Calculated properties

| crystal | symmetry | case | theory | remark | result | observed |
|---|---|---|---|---|---|---|
| Eu$_5$Zr$_3$S$_{12}$ | No. 189 | - | DFT (r2SCAN) | the magnetic order is undecided | net magnetization 1.65 μB per atom | - |
| In8W(PF6)7F6 | P-1 | - | DFT (r2SCAN) | - | cell volume per atom 15.3 Å3/atom | - |
| Zn$_3$Te$_2$Se | No. 9 | - | r²SCAN+rVV10 | - | cell volume per atom 26.2 Å3/atom | - |
| beta-calcium orthosilicate | No. 14 | - | r²SCAN+rVV10 | - | net magnetization 0.00 μB per atom | - |
| PuCoSi$_2$ | No. 11 | - | DFT (r2SCAN) | - | cell volume per atom 16.2 Å3/atom | - |
| Cs$_{12}$Hg$_{11}$SnSb$_{12}$Se$_{36}$ | No. 8 | (2 0 $\bar{1}$) facet | DFT (r2SCAN) | - | specific surface energy 0.21 J/m2 | - |
| CuC$_2$O$_2$N$_4$H | No. 19 | - | r²SCAN+rVV10 | - | mass density 2.56 g/cm³; E$_{compound}$ − E$_{competing}$ phases 504 meV atom⁻¹; cohesive energy per atom 4.68 eV atom⁻¹ | - |
| Cu2MgSnTe4 | I-42m | - | the study of doping limits (r²SCAN+rVV10, against HSE06's band edges) | - | n-type doping limit below the CBM 0.50 eV; VBM-referenced Fermi energy at the hole-doping limit -0.02 eV; doping limit (lesser of n-type and p-type) -0.02 eV | - |
| beta-germanium(II) telluride | - | - | r²SCANh | - | calculated E$_g$^dir 0.41 eV; mass density 6.27 g/cm³; E$_{compound}$ − E$_{competing}$ phases 81 meV atom⁻¹ | density 5.97 g/cm³ (NaCl type, solid at the melting point) |
| AlSbI$_6$ | No. 11 | (2 1 $\bar{1}$) facet | r²SCAN+rVV10 | - | specific surface energy 0.10 J/m2 | - |
| Sc7Ir2S2 | Imm2 | - | DFT (r2SCAN) | - | mass density 5.95 g/cm³; E$_{compound}$ − E$_{competing}$ phases 34 meV atom⁻¹; cohesive energy per atom 5.63 eV atom⁻¹; N(E$_F$) 0.51 per eV per atom | - |
| Sm$_2$PdGa$_3$ | No. 8 | - | DFT (r2SCAN) | - | cell volume per atom 20.7 Å3/atom | - |
| HfB (hafnium monoboride) | No. 63 | - | DFT (r2SCAN) | - | formation energy per atom -0.79 eV atom⁻¹ | HfB (phase not stated): formation enthalpy -47 kcal/mol (298 K) |
| Ca$_2$BeN$_2$ | No. 14 | - | DFT (r2SCAN) | - | modulus of rigidity (G) 38 GPa; Young's modulus 95 GPa | - |
| Sr$_2$Pt$_3$In$_4$ | No. 189 | (11$\bar{2}$0) facet | DFT (r2SCAN) | - | specific surface energy 0.90 J/m2 | - |
| NiAs-type titanium(II) selenide | No. 194 | - | DFT (r2SCAN) | - | cell volume per atom 18.1 Å3/atom | volume 17.06 Å³/atom (diffraction) |